DFT results

ordered In₀.₇₅Ga₀.₂₅Se (P3m1), -0.5% equibiaxial strain in (0001) / PET-MAD-S 1.6+D3(BJ) (machine-learned potential) / mean atomic volume: 27.9 Å³/atom
RuCoB2 (I-4m2) / DFT (PBEsol) / mean atomic volume: 8.6 Å³/atom
Mn₃Fe₃Ga₂ (Amm2), +3% equibiaxial strain in (010) / SevenNet-0 (machine-learned potential) / mean atomic volume: 12.6 Å³/atom
In₂Ga₂PAs₂Sb (Pmm2), +0.8% uniaxial deformation along [001] / PET-OMat-S (machine-learned potential) / mean atomic volume: 27.4 Å³/atom
V₂S₅ (I4/mmm) / PET-OMat-S (machine-learned potential) / mean atomic volume: 29.6 Å³/atom
InAl₂P₃ (P3m1), +1% uniaxial deformation along [11̄00] / AM05 / mean atomic volume: 22.3 Å³/atom
Pb3S2Se (Immm), +1.5% uniaxial strain along [100] / optB88-vdW / mean atomic volume: 28.8 Å³/atom
Cu2GaAlO4 (P-3m1), -0.5% uniaxial strain along [11-20] / DFT-LDA / mean atomic volume: 10.1 Å³/atom
ordered Al₀.₂₅Ga₀.₇₅N (P3m1), -1.5% uniaxial deformation along [112̄0] / GFN1-xTB (tight binding) / mean atomic volume: 12.7 Å³/atom
CaBe₂As₂ (P3̄m1) / r2SCAN meta-GGA / mean atomic volume: 17.7 Å³/atom
V5Sb3P (P63/mcm) / DFT (PBE) / mean atomic volume: 16.3 Å³/atom
SnSi3C2Ge2 (Cm), -2% uniaxial strain along [001] / GFN1-xTB (tight binding) / mean atomic volume: 16.8 Å³/atom
In₄Te₂SeS (P3m1), -1.5% equibiaxial strain in (0001) / CHGNet 0.3.0+D3(BJ) (machine-learned potential) (remark: doubtful: it relaxed to a cell whose proportions differ from the given one's by over 8%) / mean atomic volume: 30.6 Å³/atom
Ba₃LaPb₂ (Immm) / DFT (PBEsol) (remark: doubtful) / mean atomic volume: 41.3 Å³/atom
beta-HgS (F4̄3m) / DFT (PBE) / mean atomic volume: 27.1 Å³/atom [experimental value: volume 25.05 Å³/atom (diffraction)]
GeO₂ (Cc) / vdW-DF-cx / mean atomic volume: 15.5 Å³/atom [experimental value: GeO2 (P42/mnm): volume 9.20 Å³/atom (diffraction)]
ordered W₀.₅Mo₀.₅O₃ (P4cc) / MACE-MPA-0 (machine-learned potential) / mean atomic volume: 14.4 Å³/atom
ordered Mg₀.₅Zn₀.₅Se (P3m1), +0.75% uniaxial deformation along [0001] / SevenNet-l3i5 (machine-learned potential) / mean atomic volume: 25.5 Å³/atom
FePtNi₂ (Pmma), -1.2% uniaxial deformation along [100] / DFT (PBEsol) / mean atomic volume: 11.9 Å³/atom
ordered ZnS₀.₅Se₀.₅ (P3m1) / Stillinger-Weber (force field) / mean atomic volume: 21.4 Å³/atom
rock-salt ZrN (Fm3̄m) / DFT-LDA / mean atomic volume: 11.6 Å³/atom [experimental value: volume 11.99 Å³/atom (diffraction)]
Zn₆S₅Se (P3m1), -2% equibiaxial strain in (0001) / SevenNet-l3i5 (machine-learned potential) / mean atomic volume: 20.3 Å³/atom
ordered In₀.₅Al₀.₅Sb (F4̄3m) / DFT (PBEsol) / mean atomic volume: 31.9 Å³/atom
TiS2 (P63/mmc) / GFN1-xTB (tight binding) / mean atomic volume: 17.1 Å³/atom [experimental value: TiS2 (C2/m): volume 39.12 Å³/atom (diffraction)]
cubic K₂SiF₆ / PBEsol+D3 / mean atomic volume: 13.8 Å³/atom [experimental value: volume 14.47 Å³/atom (diffraction)]
WSSe (P6̄m2) / DFT-LDA / mean atomic volume: 18.4 Å³/atom
ErNbMo4 (F-43m), -2% uniaxial strain along [110] / SevenNet-l3i5 (machine-learned potential) / mean atomic volume: 18.1 Å³/atom
Mg₂BePAs (P3m1) / PET-OMAD-S (machine-learned potential) / mean atomic volume: 17.6 Å³/atom
BaAg₂O₂ (I4₁/amd), +1% equibiaxial strain in (110) / PET-OMat-S (machine-learned potential) / mean atomic volume: 19.5 Å³/atom
TiSnS₃Se (P3m1), +0.8% equibiaxial strain in (0001) / MACE-MPA-0+D3(BJ) (machine-learned potential) / mean atomic volume: 21.9 Å³/atom
Ga₂SbBi (P4mm) / DFT-LDA / mean atomic volume: 24.9 Å³/atom
LiAu₂Sb₂ (I4/mmm), P = 0.5 GPa / DFT (PBE) / mean atomic volume: 25.4 Å³/atom